{"compound": "hexagonal SmPd2Ga3", "space_group": "#191", "method": "r²SCAN", "density [g/cm³]": 9.01, "energy above competing phases [meV/atom]": 11, "states at Fermi level [per eV per atom]": 0.34}
{"compound": "rhombohedral scandium sulfate (Sc2(SO4)3)", "space_group": "#148", "method": "r²SCAN", "bulk modulus [GPa]": 33}
{"compound": "Cu2ZnSiTe4", "space_group": "I-4", "method": "HSE06 with spin-orbit coupling", "overall share of the valence edge's spins on one axis in HSE06 [%]": 51, "spin splitting at the conduction edge in HSE06 [meV]": 0.000, "linear coefficient of the conduction edge's spin splitting in HSE06 [eV Å]": 0.30, "share of Rashba's pattern in the conduction edge's spins in HSE06 [%]": 44, "share of the conduction edge's spins on one axis in HSE06 [%]": 79, "overall share of the conduction edge's spins on one axis in HSE06 [%]": 39}
{"compound": "triclinic CuAu2AsO4", "space_group": "#1", "system": "temperature: 300", "method": "PET-OMAD, anharmonic (SCPH), on a structure that the potential relaxed and DFT didn't", "lowest static frequency in the superlattice at 300 K by SCPH in a learned potential [cm⁻¹]": -16, "static frequency of the softest mode that doubles the cell at 300 K by SCPH in a learned potential [cm⁻¹]": -16, "static frequency of the lowest optical mode at Γ, if it's polar, at 300 K by SCPH in a learned potential [cm⁻¹]": 49, "anharmonicity σ, with zero-point motion, at 300 K by SCPH in a learned potential": 0.338, "anharmonicity σ, without zero-point motion, at 300 K by SCPH in a learned potential": 0.36}
{"compound": "cubic Mn3Ag", "space_group": "#221", "method": "r²SCAN", "density [g/cm³]": 7.19, "energy above competing phases [meV/atom]": 106, "cohesive energy [eV/atom]": 3.06, "states at Fermi level [per eV per atom]": 0.59}
{"compound": "AlB2-type tantalum diboride", "space_group": "#191", "measured": "volume = 8.93 Å³/atom (diffraction)", "method": "r2SCAN+rVV10", "volume [Å³ per atom]": 9.1}
{"compound": "MnCo2Ga4", "space_group": "R-3m", "method": "phonons alone in PBEsol, with the spins held in order, at 300 K", "phonon-limited resistivity at 300 K [μΩ cm]": 16.20, "phonon-limited mean free path of electrons at 300 K [nm]": 9.7}
{"compound": "rhombohedral Zr6Ti12O", "space_group": "#166", "system": "(10-11) face", "method": "r²SCAN", "work function [eV]": 3.84}
{"compound": "GaO", "space_group": "Imm2", "method": "AMSET without the carriers' screening of phonons (r2SCAN's bands fitted to HSE06's, with spin-orbit coupling)", "mobility of electrons at 900 K by AMSET [cm²/(V s)]": 22, "peak power factor with electrons at 900 K by AMSET [μW/(cm K²)]": 3.3, "Seebeck coefficient with 10¹⁹ electrons per cm³ at 900 K by AMSET [μV/K]": -270, "peak figure of merit with electrons at 900 K for an assumed lattice": 0.24, "mobility of electrons at 900 K by AMSET along the second-best axis [cm²/(V s)]": 19, "rate at which polar phonons scatter electrons in the pure crystal at 900 K [per ps]": 243.1}
{"compound": "tetragonal silver gallium telluride (AgGaTe2)", "space_group": "#122", "system": "gap: HSE06, wavelength: 589, thickness: 500", "measured": "band gap = 1.31 eV (chalcopyrite, 300 K, direct)", "method": "HSE06 (with r2SCAN's spin-orbit coupling added)", "calculated band gap with spin-orbit coupling [eV]": 1.07, "calculated excess of the least direct gap over the band gap with spin-orbit coupling [eV]": 0.00}
{"compound": "NdRu3B2", "space_group": "P6/mmm", "method": "r²SCAN", "density [g/cm³]": 9.68, "energy above competing phases [meV/atom]": 39, "states at Fermi level [per eV per atom]": 0.60}
{"compound": "Ca5V3O13", "space_group": "P63/m", "method": "r²SCAN", "largest atomic moment [μB]": 0.88, "magnetisation [T]": 0.00, "lead of parallel spins over the best other order [meV per magnetic atom]": -12}